Calculated properties

r²SCAN+rVV10 gives SrRbF<sub>3</sub> in R3c a formation energy of -3.68 eV/atom.

r²SCAN+U+rVV10 predicts that NiSeO3 in Pnma has a shear modulus of 68.6 GPa and a Young's modulus of 173 GPa.

PBEsol+DMFT at 600 K gives Mn<sub>3</sub>Zn<sub>2</sub>O<sub>8</sub> in P6<sub>3</sub>mc a magnetic ions' share of the states at the poorer edge of that gap of 36 %.

r²SCAN+U gives V<sub>4</sub>O<sub>9</sub> in Pnma a shear modulus of 47 GPa and a Young's modulus of 123 GPa.

DFT (r2SCAN) predicts that Fe4Co5 in I4/mmm has a largest atomic moment of 2.96 μB, a magnetisation of 2.36 T, a size of the spin polarisation at Fermi level of 58 % and a lead of parallel spins over the best other order of 225 meV per magnetic atom.

hybrid DFT (HSE06) predicts that Al<sub>4</sub>CaSrO<sub>8</sub> in P2<sub>1</sub> has a calculated band gap of 6.01 eV.

Experimentally, VLiCs2O4 (Cmc21) has a volume of 19.02 Å³/atom (diffraction). the RPA on the volume (on r²SCAN's orbitals) gives VLiCs<sub>2</sub>O<sub>4</sub> in Cmc2<sub>1</sub> a volume by the RPA of 18.66 Å³ per atom.

DFT (r2SCAN) predicts that Nb<sub>3</sub>Sr<sub>2</sub>Li<sub>2</sub>O<sub>10</sub>(0 0 1) surface in I4/mmm has a work function of 2.55 eV.

hybrid DFT (HSE06) predicts that ZnCu<sub>2</sub>GeTeS<sub>3</sub> in P1 has a calculated least direct gap of 1.52 eV and a calculated band gap with spin-orbit coupling of 1.47 eV.

As measured, MoCaO4 (I41/a) has a bulk modulus of 82 GPa (high-pressure X-ray diffraction). DFT (r2SCAN) gives powellite (MoCaO<sub>4</sub>) a bulk modulus of 85 GPa.

DFT (r2SCAN) predicts that inverse spinel Zn2SnO4 in Imma has a net magnetic moment of 0.00 μB/atom.

DFT (r2SCAN) gives AlSrBaSbO<sub>6</sub> in F-43m a shear modulus of 111 GPa and a Young's modulus of 274 GPa.

r²SCANh gives Cd<sub>3</sub>LiRbS<sub>4</sub> in Cm a formation energy of -1.07 eV/atom.

r²SCAN+rVV10 predicts that AgGa(SeO4)2 in C2/m has a formation energy of -0.94 eV/atom.

DFT (r2SCAN) predicts that NiNdC in P4<sub>2</sub>/mmc has a volume of 16.5 Å³/atom.

revTPSS gives MnNbSi in P-62m a net magnetic moment of 0.00 μB/atom.

PBEsol+DMFT at 600 K with a fixed double counting gives ZnIr<sub>4</sub>Sc<sub>3</sub> in P4/mmm a magnetic ions' share of the states at the poorer edge of the gap by DMFT, taken as 0 if there is no gap or a wide band sets it of 0.00 %.

r²SCAN+DMFT at 600 K predicts that monoclinic MnCuO<sub>2</sub> has a magnetic ions' share of the states at the poorer edge of the gap by DMFT, taken as 0 if there is no gap or a wide band sets it of 42 %.

hybrid DFT (HSE06) predicts that ZnCu<sub>2</sub>SiS<sub>4</sub> in Pc has a net magnetic moment of 0.00 μB/atom.

r²SCAN+rVV10 predicts that Cd2Ge2As3P in C2 has a density of 5.37 g/cm³, an energy above competing phases of 2 meV/atom and a cohesive energy of 3.08 eV/atom.

r²SCAN+rVV10 predicts that CuGaTeS in Cc has a calculated band gap of 0.97 eV.

DFT (r2SCAN) gives Sc<sub>2</sub>Tb(10-11) surface in R-3m a work function of 3.35 eV.

r²SCAN+rVV10 gives InZnAgTe<sub>3</sub>(1 3 0) surface in C222<sub>1</sub> a surface energy of 0.40 J/m2.

DFT (r2SCAN) gives InMn<sub>2</sub>Ge in I4mm a density of 6.94 g/cm³, an energy above competing phases of 102 meV/atom, a cohesive energy of 3.23 eV/atom and a states at Fermi level of 0.28 per eV per atom.